Q: What does PBE+D3(BJ) give for α-lead(II) oxide in #129 (-1.5% biaxial strain in the (001) plane, other dimensions held) (remark: without LO-TO splitting)?
A: The ω_max(Γ) is 420 cm-1.

Q: What does PBE+D3 give for Te₃O₄ in #47 (at 8 GPa)?
A: The calculated lowest direct bandgap is 0.711 eV.

Task: estimate the PET-OMAD-S (machine-learned potential) result for Hg₅SeTe₄ in #160.
Answer: compression modulus 42 GPa

Task: estimate the DFT (PBEsol) result for HfTa₂NbN₄ in #187 (+2.4% biaxial strain in the (0001) plane).
Answer: unit-cell edge length a 3.053 Å, c 10.91 Å, crystallographic density D_x 12.99 g/cm³, avg. NN distance r_NN 2.217 Å, minimum first-shell distance around N 2.199 Å and first-shell N bond distance (max.) 2.258 Å

Q: What does BLYP give for TiMo₃N₄ in #10 (on the lattice of HfMo3N4)?
A: The density of states within about 0.2 eV of the Fermi energy is 0.524 states/eV per atom.

Q: What does PET-OMAD-S (machine-learned potential) give for In₂SbAs in #115 (+2% biaxial strain in the (001) plane)?
A: The strain energy is 4.356 meV/atom and the average in-plane stress (tensile positive) is 1.107 GPa.

Task: estimate the PBE+D3(BJ) result for 2H beta-gallium selenide (remark: without LO-TO splitting).
Answer: ω_max(Γ) 304 cm-1
In experiments on GaSe (P63/mmc), the highest zone-centre phonon is 306.4 cm⁻¹ (hexagonal layered (beta), single crystal, Raman scattering).

Task: estimate the DFT (PBEsol) result for Li2BrI in R3m.
Answer: V/N 28 A^3/atom

Task: estimate the PET-MAD-S 1.6 (machine-learned potential) result for GaAlAsSb in #160 (remark: without LO-TO splitting).
Answer: ω_max(Γ) 329 cm-1

Q: What does DFT (PBE) give for Li₂TaNbO₆ in #146?
A: The V/N is 11 A^3/atom.

Q: What does GW (G0W0 from LDA) give for Mo₂Se₃Te in #156 (-1.2% biaxial strain in the (0001) plane)?
A: The calculated lowest direct bandgap is 1.548 eV.
In experiments on Mo2Se3Te (alloy, P63/mmc), the optical gap is 1.42 eV (1 layer, photoluminescence peak).

Task: estimate the DFT (PBEsol) result for Ag₂PdSn in #129.
Answer: formation energy from the elements -0.2 eV/atom